Simulation summary

1. wurtzite ZnS, +2.4% shear deformation between [1-100] and [11-20]: HSE06 computed lowest direct band-gap energy E_dir 3.304 eV, harmonic mean of the directional hole effective masses 0.510 mₑ, strain energy Es 1.156 meV atom⁻¹, shear stress τ 0.802 GPa; vs measured: unstrained ZnS (P63mc): band gap = 3.87 eV, hole mass = 0.49 m_e (in the basal plane, top)
2. CeNF (R-3m): sX-LDA computed lowest direct band-gap energy E_dir 2.292 eV
3. WMo2CrC4 (Cm): r2SCAN N(E) within ~0.4 eV of EF 0.239 states/eV per atom, total energy minus that of the Pmm2 configuration in which 44% of pairs are unlike 3.147 meV atom⁻¹
4. Co4Al3Ge (Pmmm), -1% [001] uniaxial strain: LDA magnetization M 0.00 μ_B/atom
5. Sn3Si2GeN8 (Cm): r2SCAN+D3(BJ) min. optical phonon freq. at Γ (imag. as negative) 105.6 1/cm, mean clamped-ion dielectric constant 6.275, directionally averaged long-wavelength refractive index 2.505
6. KTaF6 (P42/mcm): r2SCAN K0 22 GPa
7. Sr2Ta2O7 (Cmc21), +3% biaxial strain in the (001) plane: HSE06 computed lowest direct band-gap energy E_dir 4.227 eV; vs measured: unstrained Sr2Ta2O7 (Cmcm): band gap = 4.5 eV
8. Na3LiSe4 (Amm2): PBEsol (remark: without LO-TO splitting) top zone-centre optical mode 362 1/cm